With r²SCAN, we obtain for BaAl2SnO6 (space group R32) a hole effective mass (harmonic mean over directions) of 1.219 m_0.

Calculations on Ba2TiSnO6 (space group P4/mmm) (+3% uniaxial strain along [110]) with r²SCAN (remark: doubtful) yield a me* of 0.75 m_0.

With GFN1-xTB (tight binding), we obtain for wurtzite carborundum (+1.12% shear strain between [0001] and [1-100]) a total energy per atom referenced to zero strain of 0.475 meV/atom and a shear stress σs of 1.202 GPa.

With TASK, we obtain for hafnium germanate (space group P4/nbm) (remark: doubtful) a me* of 0.56 m_0.

With PBE, we obtain for Cd2Mn2SeTe3 (space group P3m1) an average volume per atom of 25.6 Å3/atom.

Calculations on TaVF (space group Cm) (+1% biaxial strain in the (001) plane) with LDA yield a N(E) within ~0.2 eV of EF of 0.568 states/eV per atom, an average vF of 3.515 10⁵ m/s, a total energy per atom referenced to zero strain of 2.094 meV/atom and an average in-plane stress (tensile positive) of 2.594 GPa.

With PBEsol, we obtain for ordered Ge0.5Si0.5O2 (space group Fmmm) (remark: doubtful) a hole effective mass (harmonic mean over directions) of 1.691 m_0.

With B3LYP, we obtain for BiSb3Se3Te3 (space group R3m) (+1.6% uniaxial strain along [100]) a calculated minimum direct band gap of 0.896 eV.

Calculations on Pt4CoAl3 (space group P3m1) with r²SCAN yield a net magnetization of 0.21 μ_B/atom.

With PBEsol, we obtain for MgCdW2O6 (space group Pmn21) (-1.2% biaxial strain in the (010) plane) a lattice parameter along the a axis of 7.117 Å, a lattice parameter b of 5.503 Å, a c-axis length of 5.465 Å, a density ρ of 9.315 g/cc, a mean nearest-neighbor separation of 2.014 Å and a shortest Mg nearest-neighbour distance of 1.964 Å.

Calculations on GaAlAsSb (space group Pmm2) with LDA (remark: doubtful: the gap is so narrow that the bands may be crossed or inverted) yield a calculated minimum direct band gap of 0.207 eV.

Calculations on Sr2FeTeO6 (space group I4/m) with r²SCAN yield a maximum atom-resolved spin moment of 3.667 μB.

With PET-OMat-S+D3(BJ) (machine-learned potential), we obtain for β-Ga2O3 (space group C2/m) an average volume per atom of 10.8 Å3/atom. As measured, it has a volume of 10.44 Å³/atom (273 K, diffraction).

Calculations on Ag2CoV2O7 (space group P-421m) with PBE+U yield a maximum atom-resolved spin moment of 2.680 μB.

Calculations on KLiTe2 (space group P63/mmc) (at 6 GPa) with r²SCAN yield a lowest q = 0 optical phonon frequency ν_opt (minus sign if imaginary) of -39.03 cm^-1.

With PBE, we obtain for cubic tripotassium antimonide (at 4 GPa) (remark: doubtful) a hole effective mass (harmonic mean over directions) of 0.884 m_0.